Within PBEsol, Cu3Co4Ge2 (P-3m1, No. 164) (remark: without LO-TO splitting) is found to have a top zone-centre optical mode of 274 cm⁻¹.

Mg2Cd3Se3Te2 (R3m, No. 160) was studied in rev-vdW-DF2, where its V/N equals 30.6 Å³/atom.

Within AM05, CsRbSb2STe3 (P1, No. 1) is found to have an excess enthalpy over a mechanical mixture of P1 Rb2Sb2STe3 and P1 Cs2Sb2STe3 of -0.864 meV atom⁻¹.

PbGeSi2O8 (Immm, No. 71) was studied in LAK, where its calculated direct band gap equals 1.983 eV.

Within HSE06, BaLaTe2 (R-3m, No. 166) is found to have a B_0 of 43 GPa.

GeSiS2Se2 (C2, No. 5) was studied in PET-OMAD-S (machine-learned potential) (remark: without LO-TO splitting), where its top zone-centre optical mode equals 510 cm⁻¹.

Cu2SiSe2Te (Imm2) was studied in r2SCAN-L (remark: doubtful: the gap is so narrow that the bands may be inverted), where its conduction-band effective mass equals 0.27 m_e.

In4GaAs5 (R3m, No. 160) was studied in revTPSS (remark: doubtful: it includes the strain energy of another functional's geometry), where its ΔE_f equals -0.18 eV atom⁻¹.

CsLiSO4 (F-43m, No. 216) was studied in SevenNet-l3i5 (machine-learned potential), where its minimum optical phonon frequency ω_min at the Γ point (imaginary modes negative) equals 33.48 cm⁻¹.

BaScSi (P4/nmm, No. 129) was studied in HSE06, where its ΔE_f equals -0.53 eV atom⁻¹.

CaAl3Zn (I4mm, No. 107) was studied in PBEsol, where its calculated energy band gap equals 0.00 eV.

Cd4SO3 (P63mc, No. 186) was studied in vdW-DF3-opt2, where its calculated energy band gap equals 0.00 eV.

Within HSE06, Ta2Ni4Al3Ga3 (I4/mmm, No. 139) is found to have a ΔE_f of -0.50 eV atom⁻¹.

Ca3La2 (R-3m, No. 166) (pressure: 4 GPa) was studied in r²SCAN, where its volume strain ε_V equals -14.47 %.

BaCa2P2 (P-3m1, No. 164) (ε_[11-20] = +1.5%, uniaxial) was studied in MACE-MPA-0 (machine-learned potential), where its V/N equals 30.7 Å³/atom.

Within PET-OMat-S (machine-learned potential), BeNa2SnS4 (I-4, No. 82) is found to have a G_VRH of 15.41 GPa, a Young's modulus (Voigt–Reuss–Hill average) of 40.33 GPa, an elastic stiffness coefficient c11 of 72.09 GPa, an elastic stiffness coefficient c12 of 25.44 GPa, an elastic stiffness coefficient c13 of 29.66 GPa and an elastic stiffness coefficient c33 of 32.06 GPa.

Within HSE06, Au4CuSn3 (Pmm2, No. 25) is found to have a minimum optical phonon frequency ω_min at the Γ point (imaginary modes negative) of 22.59 cm⁻¹.

Within HSE06, RbYS2 (R-3m) is found to have a calculated energy band gap of 3.30 eV. Experiment gives RbYS2 (R-3m) a band gap of 4.04 eV (doped, band edge in photoluminescence excitation).

LaIrGa3 (I4mm) was studied in SevenNet-0 (machine-learned potential), where its V/N equals 20.5 Å³/atom.

Within PET-OMat-S (machine-learned potential), Cr2Ga (I4/mmm, No. 139) is found to have an elastic stiffness coefficient c44 of 93.97 GPa, a polycrystalline Poisson's ratio ν (Hill average) of 0.230, a longitudinal sound speed in the polycrystalline material of 5.685 km s⁻¹, a transverse wave speed c_T in a polycrystalline solid of 3.365 km s⁻¹ and a θ_D from elastic constants of 476.9 K.

Within PBEsol, ScInSe2 (P63/mmc, No. 194) ((0001) biaxial strain, ε = +2%) is found to have a total energy per atom referenced to zero strain of 5.096 meV atom⁻¹ and a half-trace of the in-plane stress tensor (compression negative) of 1.639 GPa.

Mg6TiO8 (Fm-3m, No. 225) was studied in rigid-ion Morse (force field), where its V/N equals 10.3 Å³/atom.

CuPtF6 (R-3, No. 148) (ε_[0001] = -1%, uniaxial) was studied in PBEsol, where its total magnetic moment per atom equals 0.12 μB/atom.

Within SevenNet-0 (machine-learned potential), Ir3Au (R-3m, No. 166) ((0001) biaxial strain, ε = +1%) is found to have a minimum optical phonon frequency ω_min at the Γ point (imaginary modes negative) of 39.19 cm⁻¹.